Calculated properties

At the DFT-r2SCAN level, SnSi4C5 in P3m1 (+1.5% biaxial strain in the (0001) plane, other dimensions held) shows a calculated VBM–CBM gap of 1.3 eV.
At the DFT-PBEsol level, ordered Sn0.125Si0.875C in #156 shows a me* of 0.38 m0.
At the DFT-PBEsol level, FeNi2O4 in #227 ((001) in-plane biaxial strain of +1.5%) (remark: doubtful) shows a N(E) within ~0.4 eV of EF of 0.765 states/eV per atom, a strain energy per atom of 1.248 meV per atom and an average of the two in-plane principal stresses (tension taken as positive) of 1.656 GPa.
According to LAK, Y2GaInN4 in R3m has a hole conductivity effective mass (directional harmonic mean) of 0.702 m0.
According to DFT (LDA), K2OsBr6 in Fm-3m has a N(E) within ~0.2 eV of EF of 0.633 states/eV per atom, a spin polarization near EF of -41.60 % and a max. atomic spin moment ms of 1.182 μ_B.
According to DFT-PBEsol, WReSSe3 in #156 has a N(E) within ~0.2 eV of EF of 0.571 states/eV per atom, a spin polarization near EF of 10.65 % and a max. atomic spin moment ms of 0.249 μ_B.
At the GW (G₀W₀@PBE) level, Li2SrSnS4 in #121 shows a calculated smallest valence-to-conduction band gap at the same k-point of 3.951 eV. As measured, it has a band gap of 3.1 eV (powder, optical absorption edge).
According to DFT-PBE, HfRuPtSi2 in I-4m2 (remark: doubtful: it includes the strain energy of another functional's geometry) has a formation energy of -0.8 eV per atom.
At the vdW-DF2 level, Hg2SO4 in #13 ((001) in-plane biaxial strain of -2%) shows a hole conductivity effective mass (directional harmonic mean) of 0.464 m0, a strain energy per atom of 2.471 meV per atom and an average of the two in-plane principal stresses (tension taken as positive) of -1.004 GPa.
According to DFT-PBE, Zr3Ge3N8 in Imm2 (-1% uniaxial strain along [001]) (remark: doubtful) has a hole conductivity effective mass (directional harmonic mean) of 2.874 m0.
According to DFT-PBE, Cs4GaNbBr12 in R-3m (on the lattice of Cs4InNbBr12) has a calculated smallest valence-to-conduction band gap at the same k-point of 0.405 eV.
According to DFT-PBEsol, wurtzite InAs in P63mc (+1% biaxial strain in the (0001) plane) has a cell length a of 4.339 Å, a c lattice constant of 7.020 Å, a calculated density of 5.506 g/cc, a mean distance to the closest neighbouring atom of 2.646 Å, a distance from arsenic to the closest atom in its first coordination shell of 2.646 Å and a longest As bond length in the first coordination shell of 2.650 Å. In the lab, unstrained InAs (wurtzite, P63mc) shows a = 4.274 Å. In the lab, unstrained InAs (zincblende, F-43m) shows a density of 5.667 g/cm³.